Hg4As6O11 [No. 15]
functional: Meep, on r²SCAN+rVV10 with the gap of HSE06
wire-grid extinction ratio at 193 nm: 33.7 dB
wire-grid transmittance at 193 nm: 28 %

NaLi5Zn3Se3S3 [No. 157]
functional: r2SCAN meta-GGA
largest coupling of a longitudinal thickness vibration: 11.8 %
largest longitudinal piezoelectric strain coefficient: 24.0 pC/N
largest longitudinal piezoelectric stress coefficient: 0.77 C/m²
largest transverse coefficient e31,f of a clamped film: 0.40 C/m²
largest longitudinal piezoelectric voltage coefficient: 210.2 mV m/N
largest harvesting figure e31,f²/ε: 1.5 GPa

luzonite-type InGa3P4
functional: r2SCAN meta-GGA
computed Kane energy of the transition across the least direct gap: 7.20 eV

TmPd2Sn [Fm-3m]
functional: r²SCAN, from the optical spectrum
plasma energy of the free electrons: 4.76 eV

rock-salt HfN, (100) surface
functional: r2SCAN meta-GGA
work function: 2.11 eV
experiment: HfN (Fm-3m): work function 3.7 eV

Pd-Cu-Zn compound Pd3CuZn5 [No. 162], (0001) surface
functional: r2SCAN meta-GGA
work function: 4.41 eV

Tl2In10Sn3Te19 (thallium indium tin telluride) [No. 5]
functional: r²SCAN+rVV10
lattice thermal conductivity in its best direction at 300 K by the Boltzmann equation in r2SCAN: 0.32 W/(m K)

HgZnAsBr [No. 33]
functional: r2SCAN meta-GGA
shear modulus: 9 GPa
Young's modulus: 22 GPa

Cu(CO)(BF4) [R3m]
functional: BSE on r²SCAN
linear dichroism of the O K edge: 11.25 Mb
depth of the O K edge's first peak under the conduction band by the Bethe-Salpeter equation: 7.2 eV

HfGe2O6 [No. 136]
functional: QSGW with the vertex
band gap by QSGW with the vertex: 5.91 eV
least direct gap by QSGW with the vertex: 5.91 eV

Mg2CdAs2 (magnesium cadmium arsenide) [No. 164]
functional: r²SCAN+rVV10
formation energy: -0.51 eV per atom

AgCuHgSiTe4 [No. 82]
functional: r2SCAN meta-GGA
bulk modulus: 49 GPa

Pb2FeMoO6 (lead iron molybdenum oxide) [No. 12]
functional: r²SCAN+U
shear modulus: 68 GPa
Young's modulus: 180 GPa

K3Mo2O7 (potassium molybdenum oxide) [No. 139]
functional: r²SCAN+rVV10
formation energy: -2.24 eV per atom

PaOs3B (protactinium osmium boride) [No. 194]
functional: r²SCAN+rVV10
density: 18.24 g/cm³
energy above competing phases: 89 meV/atom
cohesive energy: 8.12 eV/atom
states at Fermi level: 0.27 per eV per atom

fergusonite TbNbO4
functional: first-order quasi-harmonic phonons in HSE06 (with r²SCAN's k-mesh correction)
share of the positive part of the expansion at 300 K that modes with a negative Grüneisen parameter cancel, by HSE06: 0.00 %
thermal expansion along a at 300 K by HSE06: 17.9 10⁻⁶/K
thermal expansion along b at 300 K by HSE06: 13.4 10⁻⁶/K
thermal expansion along c at 300 K by HSE06: -1.9 10⁻⁶/K
lowest thermal expansion in any direction at 300 K by HSE06: -15.6 10⁻⁶/K
highest thermal expansion in any direction at 300 K by HSE06: 35.0 10⁻⁶/K

NbVO4 [I41md]
functional: r²SCAN+U
formation energy: -2.83 eV per atom

Hg3CdBr8 (mercury cadmium bromide) [No. 166]
functional: r²SCAN+rVV10
shear modulus: 6 GPa
Young's modulus: 17 GPa

V-Zn compound V2Zn [No. 69], spin-orbit: if heavy
functional: r²SCAN with the coupling to phonons
Sommerfeld coefficient γ in r2SCAN, with any correction for spin-orbit coupling: 7.04 mJ/(mol K²)

Ba3LaInP4 (barium lanthanum indium phosphide) [No. 160]
functional: r2SCAN meta-GGA
volume: 31.8 Å³ per atom

Hf2ReB2 (hafnium rhenium boride) [No. 127], (111) surface
functional: r2SCAN meta-GGA
surface energy: 3.37 J/m²

Cu2PdO3 (copper palladium oxide) [No. 15], temperature: 300
functional: Boltzmann equation in r²SCAN+U
remark: without scattering by spins
mean lattice thermal conductivity in r2SCAN+U at 300 K: 55.2 W/(m K)
lattice thermal conductivity in its worst direction at 300 K by the Boltzmann equation in r2SCAN+U: 48.73 W/(m K)
ratio of the best direction's lattice thermal conductivity to the worst's at 300 K by the Boltzmann equation in r2SCAN+U: 1.26

K2InGaSn4 [Cc]
functional: HSE06 hybrid DFT
computed band gap: 0.91 eV

TaVO5 (tantalum vanadium oxide) [No. 62]
functional: r²SCAN+U+rVV10
density: 5.40 g/cm³
energy above competing phases: 12 meV/atom

NiCu3Ga4Al4 [P-43m]
functional: r²SCAN, from the optical spectrum
plasma energy of the free electrons: 8.02 eV

Gd3GaO6 (gadolinium gallium oxide) [No. 36]
functional: Boltzmann equation in the hybrid HSE06
remark: without scattering by spins
ratio of the best direction's lattice thermal conductivity to the worst's at 300 K by the Boltzmann equation in HSE06: 1.65
lattice thermal conductivity in its worst direction at 300 K by the Boltzmann equation in HSE06: 3.16 W/(m K)
mean lattice thermal conductivity at 300 K by the Boltzmann equation in HSE06: 4.14 W/(m K)
experiment: thermal conductivity 3.2 W/(m K) (polycrystal, 98% dense, 295 K, laser flash)

wurtsalt ZnZrN2, (10-12) surface
functional: r2SCAN meta-GGA
surface energy: 1.42 J/m²

Na2CaTi3W3FeCo5As9 [No. 157]
functional: r2SCAN meta-GGA
volume: 17.2 Å³ per atom

Li4Lu2HfPt9Be38 [No. 156]
functional: r2SCAN meta-GGA
net magnetic moment: 0.00 μB per atom

WSeS [No. 6]
functional: HSE06 hybrid DFT
computed least direct gap: 2.03 eV
experiment: WSeS (alloy, P63/mmc): optical gap 1.77 eV (1 layer, micro-photoluminescence peak)

Pd3RuO8 (palladium ruthenium oxide) [No. 166]
functional: r2SCAN meta-GGA
volume: 13.2 Å³ per atom

Cs6Cd6Te11 [P1]
functional: r²SCAN+rVV10
shear modulus: 5 GPa
Young's modulus: 13 GPa